Calculated properties

At the GGA-PBEsol level, BaNiZnF₆ (No. 149) shows a lowest optical phonon at the zone centre (negative if imaginary) of 73.11 cm⁻¹. At the HISS level, Tl₂ZrF₆ (No. 164) (+3% biaxial strain in (0001), no Poisson relaxation) shows a computed smallest direct gap of 6.745 eV. At the r²SCAN level, FeGaSn (No. 216) (remark: not the ground state; doubtful) shows a density of 7.877 g/cm³, a mean distance to the nearest neighbour of 2.557 Å, a lattice constant a of 5.906 Å and a mean distance from the Sn site to its 4 nearest neighbours of 2.557 Å. At the GGA-PBEsol level, LuAuGe (P63mc) shows a resistivity times mean free path, ρλ (along c) of 116.5 10⁻¹⁶ Ω m². At the rVV10 level, Zr₂TiS₂Se₄ (No. 164) shows a volume of 24 Å³ per atom. According to HSE, AlNbO₄ (aluminum niobate) (No. 109) has a lowest optical phonon at the zone centre (negative if imaginary) of 81.03 cm⁻¹. At the PET-MAD-S 1.6+D3(BJ) (machine-learned potential) level, BSi₂P (No. 122) (+1.2% [100] uniaxial strain) shows a volume of 15 Å³ per atom. At the r2SCAN+D3(BJ) level, 1T-hafnium diselenide (-1% [11-20] uniaxial strain) shows a volume of 25 Å³ per atom. According to GGA-PBEsol, LaAgGa₂Al (No. 44) (remark: without LO-TO splitting) has a highest zone-center phonon of 277 cm⁻¹. At the HSE level, Ra₂YMoO₆ (No. 225) (-1.5% (001) biaxial strain) shows a volume of 15 Å³ per atom. At the HSE level, MgTe (magnesium telluride) (No. 136) shows a computed band gap of 3.3 eV. As measured, MgTe (phase not stated) has a band gap of 3.5 eV (approximate value). At the GGA-PBEsol level, ZrNi₂B₂ (No. 139) shows a phonon-limited resistivity at 300 K of 14 μΩ cm. According to PET-OMAD-S (machine-learned potential), ScInN2 (R-3m) (-1.5% biaxial strain in the (0001) plane) has an energy relative to the unstrained cell of 7.194 meV/atom and a mean in-plane stress, positive in tension of -6.666 GPa. At the PBEsol+DMFT level, ThCr2Si2-type SrCo₂Si₂ shows a largest lasting moment of a d shell in the paramagnet of 0.088 μB, a largest instantaneous moment of a d shell of 1.353 μB and a mass enhancement of the quasiparticles of 1.203. According to PET-OMAD-S (machine-learned potential), NiCuSb₂ (No. 164) has a shear modulus (Hill average) of 40.38 GPa, a Young's modulus (Hill average) of 106.2 GPa, an elastic constant C11 of 146.9 GPa, an elastic constant C12 of 70.90 GPa, an elastic constant C13 of 68.75 GPa and an elastic constant C33 of 152.9 GPa. At the DFT-LDA level, C40 tungsten disilicide shows a volume of 13 Å³ per atom. Experiment gives WSi2 (I4/mmm) a volume of 13.48 Å³/atom (diffraction). At the TM level, KGaSnS4 (I-4) (+1.5% biaxial strain in the (001) plane) shows a volume of 27 Å³ per atom. According to HSE, SrPd₇ (No. 225) (remark: without LO-TO splitting) has a highest zone-center phonon of 214 cm⁻¹. According to DFT-LDA, Zr3CN2 (P-3m1) (on the lattice of Ti3CN2) has a density of states within about 0.2 eV of the Fermi level of 0.249 states/eV per atom. At the DFT-LDA level, HfZrGa (No. 194) shows a formation energy of -0.4 eV per atom. At the optB86b-vdW level, Zr2S3Se (P3m1) (on the lattice of Mo2S3Se) shows a density of states within about 0.2 eV of the Fermi level of 0.543 states/eV per atom. According to DFT-LDA, TiP (Fm-3m) (remark: without LO-TO splitting) has a highest zone-center phonon of 376 cm⁻¹. According to r2SCAN+rVV10, Ni₂CrS₄ (No. 121) has a formation energy of -0.6 eV per atom. At the MACE-MPA-0 (machine-learned potential) level, CdHg₅Se₂Te₄ (No. 8) shows a lowest optical phonon at the zone centre (negative if imaginary) of 23.76 cm⁻¹. At the r²SCAN level, CaPdBi (No. 216) shows a formation energy of -0.8 eV per atom. According to HSE, Sr₂SiO₄ (strontium orthosilicate) (No. 11) has an elastic Debye temperature of 330.5 K. According to RS-DDH, AgAl₂S₃I (No. 8) has a computed smallest direct gap of 3.438 eV. At the MACE-MPA-0 (machine-learned potential) level, Ga₃AlAsP₃ (No. 6) shows a formation energy of -0.5 eV per atom. According to GGA-PBEsol, TiNbAl₆ (No. 123) has a computed band gap of 0.0 eV. According to PET-MAD-S 1.6 (machine-learned potential), Sn2GeSi (Fmm2) has a lowest optical phonon at the zone centre (negative if imaginary) of 70.25 cm⁻¹. According to r2SCAN+D4, magnesium metasilicate post-perovskite (No. 63) has a static dielectric constant of 14. In the lab, MgSiO3 (enstatite, Pbca) shows a static permittivity of 8.23 (natural mineral). According to r2SCAN-L, Zr₃SnO₈ (No. 215) has a computed smallest direct gap of 4.261 eV.